Computed values

PW91 run on LaGdO3 (lanthanum gadolinium oxide) in No. 156 finished: largest spin moment on one atom = 6.891 μB
DFT (PBEsol) run on orthorhombic perovskite LaVO3 (remark: doubtful) finished: largest spin moment on one atom = 1.720 μB; vs observed: ordered moment 1.3 μB (distorted perovskite, for V, neutron scattering)
DFT (PBE) run on CrMnV2O8 (chromium manganese vanadium oxide) in No. 12, biaxial ε_∥ = -1%, (001) plane finished: largest spin moment on one atom = 3.626 μB, energy relative to the unstrained cell = 1.601 meV/atom, mean in-plane stress, positive in tension = -2.193 GPa
hybrid DFT (HSE06) run on Bi1 Fe1 O2 S1 in No. 99 finished: largest spin moment on one atom = 3.883 μB